r²SCAN run on Zn24ScMo7O40 (space group P3), no spin finished: average volume per atom = 11.8 Å³ per atom
r²SCAN run on TiFeIrSi (space group F-43m) finished: average volume per atom = 13.0 Å³ per atom
r²SCAN run on In4(C4H10S)F12·H2O (space group P1) finished: calculated density = 3.53 g/cm³, energy above the convex hull of competing phases = 60 meV per atom, E_coh per atom = 3.93 eV per atom
r²SCAN run on LiCo2Rh (space group P3m1) finished: average volume per atom = 12.3 Å³ per atom
r2SCAN+rVV10 run on Sc3AsSe6 (space group P-1) finished: net magnetic moment μ = 0.00 Bohr magnetons per atom
r2SCAN+rVV10 run on boron bismuthide (space group P-1) finished: average volume per atom = 21.8 Å³ per atom
r2SCAN+D4 run on mercury selenide (space group P-3m1) finished: formation energy from the elements = -0.14 eV per atom [experiment: HgSe (F-43m): formation enthalpy -43.3 kJ/mol]
r²SCAN run on Fe5B12N12Se2S3 (space group P1) finished: net magnetic moment μ = 0.00 Bohr magnetons per atom
r²SCAN run on ReBe2 (space group P6/mmm) finished: formation energy from the elements = -0.16 eV per atom
r²SCAN run on Sc2B (space group P-6m2) finished: formation energy from the elements = -0.44 eV per atom
r2SCAN+U run on Cs3FeI3Br2F (space group Pc) finished: average volume per atom = 40.5 Å³ per atom
HSE run on rock-salt CaSe (space group Fm-3m) finished: computed E_g^dir = 4.03 eV [experiment: smallest direct gap 4.9 eV (NaCl type, single crystal, 2 K, direct gap at X point)]
r2SCAN, by a search for non-collinear orders run on MnAl3 (space group Pm-3m) finished: net magnetic moment (non-collinear calculation) = 2.08 μB per formula unit
r²SCAN run on LuScVFe3 (space group Cmc21), (010) face finished: surface energy per unit area = 1.83 J m⁻²
r2SCAN+rVV10 run on Be2TeSe (space group Pna21) finished: formation energy from the elements = -0.67 eV per atom
r²SCAN run on TcAg2Zn (space group P-3m1) finished: formation energy from the elements = 0.07 eV per atom
r²SCAN run on LaMg3N3 (space group Pc) finished: net magnetic moment μ = 0.00 Bohr magnetons per atom
r²SCAN run on Bi2IrO6 (space group R-3) finished: bulk elastic modulus = 71 GPa
r²SCAN run on TaNb2C3 (space group P63/mmc) finished: formation energy from the elements = -0.66 eV per atom
HSE run on CdI2-type cobalt(II) bromide finished: computed E_g^dir = 3.50 eV [experiment: CoBr2 (P-3m1): band gap 3.0 eV (film, 1 layer, scanning tunnelling spectroscopy)]
r²SCAN run on FeNbTe2 (space group P3m1) finished: formation energy from the elements = -0.32 eV per atom
HSE06+D3 run on arsenic trioxide (space group P321) finished: formation energy from the elements = -1.11 eV per atom [experiment: As2O3 (claudetite, P21/c): formation enthalpy -655.88 kJ/mol (298 K)]
r²SCAN run on Cu2TaAl (space group P4/nmm) finished: net magnetic moment μ = 0.00 Bohr magnetons per atom
r²SCAN run on cobalt monogermanide (space group P21/c), (012) face finished: surface energy per unit area = 1.14 J m⁻²
r2SCAN+U run on Ti3O4 (space group P42/mnm) finished: largest local moment = 0.79 μB, μ_0M = 0.00 T
r²SCAN run on YAgS2 (space group R-3m) finished: net magnetic moment μ = 0.00 Bohr magnetons per atom
r²SCAN run on Y2MgO4 (space group Imm2) finished: average volume per atom = 13.1 Å³ per atom
r²SCAN run on Cu9Ge (space group P-1) finished: computed band gap E_g = 0.00 eV
r2SCAN+rVV10 run on Ni4Co3V9B18N18Cl32 (space group P3m1) finished: formation energy from the elements = -1.42 eV per atom
HSE run on B6C2F12 (space group R-3) finished: computed E_g^dir = 8.31 eV
r2SCAN+U run on Bi2Mn3O9 (space group I23) finished: largest local moment = 2.61 μB, μ_0M = 0.61 T, lowest energy among non-FM spin configurations, referenced to FM = 10 meV per magnetic atom
r²SCAN run on Mn4RuIr2Ga (space group I-4m2) finished: computed band gap E_g = 0.00 eV